Calculated properties

DFT-r2SCAN gives CsAuZn (P4/nmm) a calculated bandgap energy of 0.00 eV.

r²SCAN+rVV10 predicts that potassium selenocyanate (R3m) has an ε(0) of 9.3.

DFT-HSE06 gives NbVO2Br4 (C2) a calculated bandgap energy of 1.64 eV.

an independent-particle absorption spectrum (r²SCAN+rVV10, shifted to G0W0's gap) predicts that indium tribromide (C2/m) (gap: G0W0, wavelength: 230, thickness: 500) has a calculated offset of the absorption edge above E_g of 0.13 eV, a spread in the absorption edge across light polarizations of 0.14 eV, a linear absorption coefficient at a wavelength of 230 nm of 22.13 per μm, a photovoltaic efficiency limit for an absorber thickness of 500 nm of 0.0 %, an optical constant n at 230 nm of 2.52 and a 230 nm birefringence of 0.140.

In the lab, CaTa2O6 (phase not stated) shows a band gap of 4.0 eV. GW (G₀W₀@r²SCAN) gives aeschynite-type calcium metatantalate a calculated bandgap energy of 5.55 eV.

DFT-PBEsol predicts that TlThTe (P4/nmm) has a net spin moment of 0.00 μB per atom.

DFT (LDA) predicts that Zr10Au3Al3 (Fmm2) has a net spin moment of 0.00 μB per atom.

In experiments on SnS (Pnma), the volume is 24.19 Å³/atom (diffraction). optB86b-vdW predicts that alpha-stannous sulfide (Pnma) has a V/N of 24.4 A^3/atom.

r²SCAN+D4 gives oxovanadium(IV) hydroxide (Cmcm) a V/N of 8.2 A^3/atom.

r²SCAN+rVV10 with independent particles and HSE06's gap, at long wavelengths predicts that NaLiSi2C4 (P3m1) has a static birefringence Δn (IPA) of 0.145 and a static refractive index in the independent-particle approximation of 2.28.

DFT-r2SCAN gives Li5MgAlSi (R3m) a mass density of 1.44 g/cm³, an energy relative to the most stable decomposition products of 63 meV per atom, an E_coh per atom of 2.39 eV/atom and a N(E_F) of 0.31 per eV per atom.

a switching path (energies and Berry phases in r²SCAN+rVV10) predicts that Ag2CdGeS4 (Pna21) has an ideal switching field of 54.2 MV/cm.

DFT-HSE06 gives lithium aluminum tetrafluoride (F-43m) a calculated bandgap energy of 9.26 eV.

DFT-r2SCAN gives Ra2GaSi3H (P3m1) a mass density of 5.89 g/cm³, an E_coh per atom of 3.50 eV/atom and a N(E_F) of 0.183 per eV per atom.

DFT-r2SCAN predicts that K3BF6 (Fm-3m) has a formation energy from the elements of -2.81 eV/atom.

DFT-r2SCAN gives CaMgMo2O8 (P-3m1) (remark: without LO-TO splitting) a highest optical phonon frequency at Γ of 969 cm-1.